Calculated properties

Crystal, Space group, Theory, Result, measured
BaNb2O6, #147, HSE06 hybrid DFT, computed minimum vertical gap between the valence and conduction bands 5.55 eV; computed energy gap including spin-orbit interaction 5.34 eV, "BaNb2O6 (C2221): band gap = 3.84 eV (powder, diffuse reflectance), band gap = 3.77 eV (powder, diffuse reflectance)"
KSbTe2, #227, HSE06 hybrid DFT, computed minimum vertical gap between the valence and conduction bands 1.45 eV; computed energy gap including spin-orbit interaction 1.14 eV, -
Zn2BeS3, #36, HSE06 hybrid DFT, computed minimum vertical gap between the valence and conduction bands 4.07 eV, -
calcite-type AlBO3, #167, HSE06 hybrid DFT, computed minimum vertical gap between the valence and conduction bands 8.09 eV; mass density 3.61 g/cm^3; energy relative to competing phases 26 meV/atom, -
scheelite-type HfGeO4, -, HSE06 hybrid DFT, computed minimum vertical gap between the valence and conduction bands 6.31 eV; computed energy gap including spin-orbit interaction 6.16 eV, -
Si4O5(BO3)2, #1, HSE06 hybrid DFT, computed minimum vertical gap between the valence and conduction bands 7.83 eV, -
BaSr2GeI2, C2/m, HSE06 hybrid DFT, computed minimum vertical gap between the valence and conduction bands 1.00 eV, -
InS, #58, HSE06 hybrid DFT, computed minimum vertical gap between the valence and conduction bands 2.55 eV, "smallest direct gap = 2.58 eV (orthorhombic, single crystal, 10 K, optical absorption)"
B2Se3, #155, r2SCAN meta-GGA, computed minimum vertical gap between the valence and conduction bands 2.38 eV, -
Y2Hf3N6, #12, HSE06 hybrid DFT, computed minimum vertical gap between the valence and conduction bands 2.01 eV; computed energy gap including spin-orbit interaction 1.44 eV, -
AgNb2O6, #60, HSE06 hybrid DFT, computed minimum vertical gap between the valence and conduction bands 2.19 eV, -
LiBiO2(OH)2, P21/c, HSE06 hybrid DFT, computed minimum vertical gap between the valence and conduction bands 2.38 eV, -
K2NaInSb2, #72, HSE06 hybrid DFT, computed minimum vertical gap between the valence and conduction bands 1.20 eV; computed energy gap including spin-orbit interaction 0.97 eV, -
PtSnS, #29, HSE06 hybrid DFT, computed minimum vertical gap between the valence and conduction bands 1.22 eV; computed energy gap including spin-orbit interaction 1.05 eV, -
SrCuAs, #198, r2SCAN meta-GGA, computed minimum vertical gap between the valence and conduction bands 1.23 eV, -
CsK3Lu4Hf4O16, P-1, r2SCAN meta-GGA, computed minimum vertical gap between the valence and conduction bands 4.89 eV, -